We ran PBE+D3(BJ) on In2TeSe (R3m) (remark: doubtful: the gap is so narrow that the bands may be crossed or inverted) and found that its theoretical band-gap energy is 0.08 eV.

When MgS3SeZn3 (R3m, No. 160) (+0.5% [1-100] uniaxial strain) is calculated with PBE+D3(BJ), the hole conductivity effective mass (directional harmonic mean) is 0.405 m_e.

We ran PBE+U on Ca3F8Zn (Cmmm, No. 65) ((100) plane strained biaxially by -3.6%, remaining dimensions unchanged) (remark: doubtful: it includes the strain energy of another functional's geometry) and found that its strain-induced change in total energy is 42.48 meV per atom.

When paraelectric hexagonal MnO3Y (+2% (10-10) biaxial strain) is calculated with DFT (PBE), the max. atomic spin moment ms is 3.598 Bohr magnetons. Measurements on unstrained MnO3Y (hexagonal P6_3cm, P63cm) find an ordered moment of 3 μB (for Mn, approximate value, below Neel temperature, neutron diffraction).

When Au9HgSn2 (C2, No. 5) (+2% (001) biaxial strain) is calculated with r2SCAN meta-GGA (remark: doubtful), the strain-induced change in total energy is 3.184 meV per atom.

When CdCrTe2 (R3m, No. 160) (at the lattice parameters of CrMnTe2) is calculated with DFT (PBE), the N(E) within ~0.2 eV of EF is 0.480 states/eV per atom, the average vF is 3.574 10⁵ m/s, the spin polarization around the Fermi energy is 100 % and the max. atomic spin moment ms is 3.639 Bohr magnetons.

When face-centered cubic Cs is calculated with DFT (PBEsol) (remark: doubtful), the atomic volume is 109.5 Å^3/atom. In the lab, Cs (Im-3m) shows a volume of 111.66 Å³/atom (78 K, diffraction).

When Mg5SSe3Te (Imm2) is calculated with HSE06 hybrid DFT, the theoretical band-gap energy is 2.68 eV.

When Ba2Hf2O5S (I4/mmm, No. 139) (-2.25% strain along the [110] axis, no transverse cell relaxation) is calculated with SevenNet-0 (machine-learned potential), the strain-induced change in total energy is 7.418 meV per atom and the axial stress under uniaxial loading (tensile positive) is -6.669 GPa.

We ran GLLB-SC on AlIn2P3 (P3m1, No. 156) (-1.6% [0001] uniaxial strain) and found that its CBM effective mass is 0.13 m_e.

We ran DFT (PBEsol) on Mn2O8SSe (Amm2, No. 38) (ferromagnetic order) and found that its max. atomic spin moment ms is 4.805 Bohr magnetons.

When HfN3TiZr (Imm2, No. 44) (+1.6% strain along the [100] axis, no transverse cell relaxation) is calculated with PET-OMAD-S (machine-learned potential), the strain-induced change in total energy is 3.412 meV per atom and the axial stress under uniaxial loading (tensile positive) is 6.219 GPa.

When high tridymite (O2Si) (-1% [1-100] uniaxial strain) is calculated with MACE-MPA-0 (machine-learned potential), the atomic volume is 17.2 Å^3/atom. Measurements on unstrained O2Si (P63/mmc) find a volume of 15.23 Å³/atom (diffraction).

We ran r2SCAN meta-GGA on In4N5Y (C2/m, No. 12) (at the lattice parameters of YSc4N5) and found that its theoretical direct gap Eg,dir is 1.457 eV.

We ran DFT (PBEsol) on BiI6Li2Rb (Fm-3m, No. 225) and found that its lowest ω_opt(Γ) (< 0 if imaginary) is -146.7 cm^-1.

When wurtzite AlSb (P6_3mc, No. 186) is calculated with r²SCAN+D4 (remark: doubtful), the CBM effective mass is 0.16 m_e. Measurements on AlSb (F-43m) find an electron mass of 0.39 m_e (300 K).

When GeMoSi (I4mm, No. 107) is calculated with PET-MAD-S 1.6 (machine-learned potential), the atomic volume is 14.1 Å^3/atom.

When NbW3S2Se6 (P3m1) is calculated with r²SCAN+D3(BJ), the formation energy per atom is -0.77 eV atom⁻¹.

We ran r2SCAN meta-GGA on CuH12N2O6Pb (P-1, No. 2) (remark: doubtful: it includes the strain energy of another functional's geometry) and found that its formation energy per atom is -0.76 eV atom⁻¹.

We ran optB88-vdW on GaBiTe4 (P2/m) (remark: doubtful: it includes the strain energy of another functional's geometry) and found that its formation energy per atom is 0.01 eV atom⁻¹.

We ran DFT (PBE) on HfN3W2 (P2/m, No. 10) (under 5 GPa) and found that its lattice parameter a is 5.251 Å, its cell length b is 3.059 Å, its c-axis lattice parameter is 7.902 Å, its ρ is 15.39 g cm⁻³, its mean NN distance is 2.155 Å and its shortest Hf–X distance (X in the first shell) is 2.206 Å.

We ran DFT-LDA on O9Pb3Ti2Zr (Pmm2, No. 25) (-0.75% [100] uniaxial strain) and found that its strain-induced change in total energy is 0.359 meV per atom and its axial stress under uniaxial loading (tensile positive) is -1.187 GPa.

We ran DFT (PBEsol) on Al2O6ScY (P2_1/c, No. 14) (under 2.5 GPa) and found that its atomic volume is 11.1 Å^3/atom.

When Cd4S5TeZn2 (P3m1, No. 156) is calculated with DFT (PBE) (remark: doubtful: the gap is so narrow that the bands may be inverted), the CBM effective mass is 0.10 m_e.

When HgMnTe2 (P-4m2, No. 115) is calculated with DFT (PBEsol) (remark: not the ground state), the atomic volume is 32.3 Å^3/atom.

We ran DFT (PBEsol) on ordered Ga0.5Al0.5N (R3m, No. 160) (+1% (11-20) biaxial strain) and found that its atomic volume is 11.1 Å^3/atom.

We ran r2SCAN meta-GGA on InN6Sc4Y (Cm, No. 8) (-1% (100) biaxial strain) and found that its strain-induced change in total energy is 3.255 meV per atom and its mean in-plane stress (negative in compression) is -4.086 GPa.

We ran DFT (PBEsol) on Ga2InO6Sc (R3, No. 146) and found that its CBM effective mass is 0.30 m_e.

When Fe2TaNbO8 (Imm2) is calculated with PBE+U, the magnetic moment is 0.00 Bohr magnetons per atom.

We ran DFT (PBEsol) on ordered Ga0.8Al0.2As (Imm2, No. 44) (+2.25% [010] uniaxial strain) and found that its atomic volume is 23.3 Å^3/atom.

When Al7PtTi4 (Pmmm, No. 47) is calculated with DFT (PBE), the atomic volume is 15.8 Å^3/atom.

We ran DFT (PBEsol) on CNi3Zn (Pm-3m, No. 221) (+1% (001) biaxial strain) and found that its atomic volume is 10.5 Å^3/atom.